{"compound": "Cu2Ga2S3Se", "space_group": "C2", "method": "GGA-PBEsol", "atomic volume [Å3/atom]": 19.3}
{"compound": "Ni", "space_group": "Fm-3m, #225", "method": "DFT-LDA", "atomic volume [Å3/atom]": 10.0, "experiment": "volume = 10.94 Å³/atom (diffraction)"}
{"compound": "gamma-Li3PO4", "system": "-3% equibiaxial strain in (001)", "method": "MACE-MPA-0 (machine-learned potential)", "atomic volume [Å3/atom]": 9.9, "experiment": "unstrained Li3PO4 (Pnma): volume = 9.93 Å³/atom (diffraction)"}
{"compound": "HfZr3Se8", "space_group": "R-3m, #166", "method": "GGA-PBEsol", "atomic volume [Å3/atom]": 21.2}
{"compound": "InAlGa2O6", "space_group": "Cm, #8", "method": "GGA-PBEsol", "atomic volume [Å3/atom]": 11.1}
{"compound": "14H-SiC", "space_group": "P3m1", "system": "+0.5% biaxial strain in the (10-10) plane", "method": "r²SCAN", "atomic volume [Å3/atom]": 10.4, "experiment": "unstrained SiC (P3m1): volume = 10.35 Å³/atom (diffraction)"}
{"compound": "In2SeS", "space_group": "P-6m2, #187", "method": "PET-MAD-S 1.6+D3(BJ) (machine-learned potential)", "atomic volume [Å3/atom]": 27.8}
{"compound": "SiSn", "space_group": "P63mc, #186", "system": "at p = 2 GPa", "method": "GFN1-xTB (tight binding)", "atomic volume [Å3/atom]": 26.7}
{"compound": "MnBi2Te4", "space_group": "R-3m, #166", "system": "ε_[11-20] = -4.5%, uniaxial", "method": "DFT-LDA", "atomic volume [Å3/atom]": 29.6, "experiment": "unstrained MnBi2Te4 (R-3m): volume = 31.69 Å³/atom (diffraction)"}
{"compound": "Sn4Ge9Si3", "space_group": "P3m1", "system": "+3% uniaxial strain along [0001]", "method": "GGA-PBEsol", "atomic volume [Å3/atom]": 25.5}
{"compound": "La2TeO6", "space_group": "R-3", "method": "PET-OMat-S (machine-learned potential)", "atomic volume [Å3/atom]": 15.2}
{"compound": "SnSi4", "space_group": "Cm, #8", "system": "+1.2% equibiaxial strain in (001)", "method": "MACE-MPA-0 (machine-learned potential)", "atomic volume [Å3/atom]": 23.7}
{"compound": "SnSi3Ge4", "space_group": "P-4m2", "method": "PET-MAD-S 1.6 (machine-learned potential)", "atomic volume [Å3/atom]": 23.1}
{"compound": "LaTiNO2", "space_group": "Pmma, #51", "system": "at p = 10 GPa", "method": "GGA-PBE", "atomic volume [Å3/atom]": 11.9}
{"compound": "TaPdGe", "space_group": "P4/nmm, #129", "method": "MACE-MPA-0 (machine-learned potential)", "atomic volume [Å3/atom]": 16.6}
{"compound": "BiSb3SeTe5", "space_group": "R3m", "system": "+2% biaxial strain in the (0001) plane", "method": "MACE-MPA-0+D3(BJ) (machine-learned potential)", "atomic volume [Å3/atom]": 31.6}
{"compound": "Li2CuInAs2", "space_group": "R3m", "system": "at 10 GPa", "method": "GGA-PBEsol", "atomic volume [Å3/atom]": 16.0}
{"compound": "chalcopyrite AgGaS2", "space_group": "I-42d, #122", "system": "at p = 2 GPa", "method": "BLYP", "atomic volume [Å3/atom]": 22.8, "experiment": "AgGaS2 (I-42d) at ambient pressure: volume = 21.15 Å³/atom (diffraction)"}
{"compound": "anti-NiAs-type NbN", "system": "-0.8% equibiaxial strain in (0001)", "method": "GGA-PBE", "atomic volume [Å3/atom]": 10.6, "experiment": "unstrained NbN (P63/mmc): volume = 10.55 Å³/atom (diffraction)"}
{"compound": "Si3GeSn2", "space_group": "Imm2, #44", "system": "+0.5% equibiaxial strain in (001)", "method": "GGA-PBEsol", "atomic volume [Å3/atom]": 25.0}
{"compound": "Sb2Se3", "space_group": "C2/m, #12", "method": "PBE+D3", "atomic volume [Å3/atom]": 28.0, "experiment": "Sb2Se3 (Pnma): volume = 27.09 Å³/atom (diffraction)"}
{"compound": "SnO", "space_group": "Pmn21, #31", "method": "PBE+D3", "remark": "doubtful: it relaxed to a cell whose proportions differ from the given one's by over 8%", "atomic volume [Å3/atom]": 20.0, "experiment": "SnO (P4/nmm): volume = 17.46 Å³/atom (diffraction)"}
{"compound": "Th3Ge2", "space_group": "P4/mbm", "method": "r²SCAN", "atomic volume [Å3/atom]": 26.6, "experiment": "volume = 26.51 Å³/atom (diffraction)"}
{"compound": "beta-Mo2N", "system": "+1.2% equibiaxial strain in (001)", "method": "GGA-PBEsol", "atomic volume [Å3/atom]": 11.9, "experiment": "unstrained Mo2N (I41/amd): volume = 11.76 Å³/atom (diffraction)"}